Computed values

* MoWTe4 (C2/m), sheet, 4 layers: r2SCAN+rVV10 ionization energy 4.92 eV
* 2H-Te2W (P6_3/mmc), 2D form, 1 layer thick: LDA electron affinity 3.71 eV
* AsIn3PSb (Imm2), neutral P vacancy, 30-atom simulation cell, with respect to the elemental phases: r2SCAN+D4 (remark: doubtful: it includes the strain energy of another functional's geometry) defect formation energy 2.83 eV
* Cd3S2Se3Zn2 (Cm): PET-OMAD-S (machine-learned potential) shear modulus (Hill average) 20.56 GPa, Young's modulus (Hill average) 55.23 GPa
* BeTiB (P-6m2): PBEsol density of states within about 0.4 eV of the Fermi level 0.428 states/eV per atom
* cubic AlAs(1 1 0), 18.1 Å thick film: r2SCAN surface energy 0.86 J/m2
* Cd2Pb3SeTe4 (R-3m): PBEsol volume 29.7 Å³/atom
* HfO4Zr(1 0 0) (P2_1), 15.3 Å thick film: HSE06@PBE ionization energy 8.42 eV
* Si6Ta2Zr (C222): r2SCAN lattice constant a 4.868 Å, lattice constant b 8.363 Å, lattice constant c 6.661 Å, density 7.612 g/cm³, mean distance to the nearest neighbour 2.589 Å, mean distance from Ta to its 10 nearest neighbours 2.732 Å
* Al2LaO6Y (R32): PBEsol (remark: doubtful) hole mass (harmonic mean over directions) 0.984 m_e
* orthorhombic SeSn (Pnma), 2D form, thickness of 2 layers: HSE06@PBE calculated smallest direct gap 1.475 eV; vs measured: bulk SeSn (orthorhombic layered, Pnma): smallest direct gap 1.06 eV (single crystal, 300 K, spectroscopic ellipsometry)
* BiSbTe3 (R3m), neutral Sb antisite on the Te site (next to 3 Bi), 35-atom simulation cell, with respect to the elemental phases: PBE+D3(BJ) (remark: doubtful) defect formation energy 0.70 eV
* NiRuSi2, (110) thin film, thickness ≈ 8 Å: PBEsol lattice constant a 4.113 Å, lattice constant b 5.511 Å, mean distance to the nearest neighbour 2.411 Å, height between the outermost atoms 6.285 Å
* PtSn4 (Ccce), (001) surface, 9.6 Å film: rev-vdW-DF2 (remark: doubtful) density of states within about 0.2 eV of the Fermi level 0.546 states/eV per atom
* HfO8Sn2Zr (P-1): PBEsol mean distance from Sn to its 6 nearest neighbours 2.072 Å
* Ba2Te3(1 1 0) (I4_1md), 4.7 Å thick film: HSE06 ionization energy 4.77 eV